| formula | space group | theory | computed bandgap energy [eV] | experiment |
|---|---|---|---|---|
| Li4WO5 | P-1 | HSE06 hybrid DFT | 5.09 | optical gap = 4.12 eV (powder, absorption onset in UV-Vis diffuse reflectance) |